Compound  Space group  System  Method  Remark  Computed band gap [eV]  lab value
Ge3La5  P6_3/mcm, hexagonal  -  DFT-PBEsol  -  0.0  band gap = 0 eV (metallic, no gap)
O7Sc2Sn2  P2_1/m, monoclinic  -  hybrid DFT (HSE06)  -  3.1  -
O6PdSr2Ti  R-3, rhombohedral  -  DFT (r2SCAN)  -  1.1  -
DyRhSb  Pnma, orthorhombic  -  hybrid DFT (HSE06)  4f levels left out  0.0  -
antiperovskite Ca3GeN  -  -  r2SCANh  -  0.0  -
Au3F8  P2_1/c, monoclinic  -  hybrid DFT (HSE06)  -  2.7  -
CdZn2S3  Cc  -  hybrid DFT (HSE06)  -  2.8  -
SrZrF6 (strontium hexafluorozirconate)  Cmme, orthorhombic  -  hybrid DFT (HSE06)  -  8.7  -
3R-NbSe2  R3m  -  r2SCAN+rVV10  -  0.0  NbSe2 (P63/mmc): band gap = 0 eV (a metal, no gap)
K2NiF4-type Rb2MgF4  I4/mmm  no spin  r2SCAN+U+rVV10  -  7.3  -
ordered Ge0.125Si0.875  I2_13, cubic  -  DFT (r2SCAN)  -  0.8  -
Cd2Li3O6Sb  C2/m, monoclinic  -  hybrid DFT (HSE06)  -  3.5  -